formula; symmetry; system; method; remark; result; lab value
Si4GeC3; P-43m; Ga_Si center, 25% Ga; DFT (PBEsol); -; density of states within about 0.4 eV of the Fermi level 0.236 states/eV per atom; -
Zr2Au; I4/mmm; Ga substituting for Au, 1 in 9; DFT (PBE); -; "lattice constant a 3.308 Å; lattice constant c 11.66 Å; mean distance from the doped site to its 12 nearest neighbours 3.078 Å; change in volume per atom -0.117 %"; -
A15 V3Co; -; -; DFT (PBE); -; density of states within about 0.4 eV of the Fermi level 0.980 states/eV per atom; -
MgTe (magnesium telluride); P6_422; (10-10) surface, 10.3 Å film; DFT (PBE); -; electron affinity 3.70 eV; -
SnGeO4; Pmn21; -; SCAN; doubtful: it includes the strain energy of another functional's geometry; energy of formation -1.84 eV/atom; -
WS2; P63/mmc; sheet, 1 layer; DFT-LDA; -; electron affinity 3.94 eV; WS2 (R3m): electron affinity 3.62 eV (film, 1 layer, inverse photoemission with UPS)
ferroelectric lithium niobate; R3c; Va_Li^× center, 40-atom cell; DFT (PBE); -; "mean outward shift of the defect site's first shell of neighbours 0.114 Å; largest shift of a host atom 0.152 Å"; -
SrRuO3 (SRO); Pnma; (100) surface, 5.5 Å film; DFT (PBEsol); -; density of states within about 0.2 eV of the Fermi level 0.860 states/eV per atom; -
ordered GaP0.25As0.75; Pmm2; Va_As^× center (site 2 of 2), 32-atom cell; DFT (PBEsol); -; "calculated widest gap near the Fermi level 0.589 eV; calculated gap between filled and empty levels 0.000 eV"; GaP0.25As0.75 (alloy, F-43m): band gap 1.72 eV (film, photoluminescence)
NaTlGeF6; F-43m; -; PET-MAD-S 1.6 (machine-learned potential); -; lowest optical phonon at the zone centre (negative if imaginary) 73.92 cm⁻¹; -
In2AlSbAs2; P3m1; (11-20) surface, 8.7 Å film; HSE06 hybrid DFT; -; calculated smallest direct gap 1.589 eV; -
RuCuAl4; R-3m; (11-20) surface, 4.1 Å film; DFT (PBE); -; work function 4.40 eV; -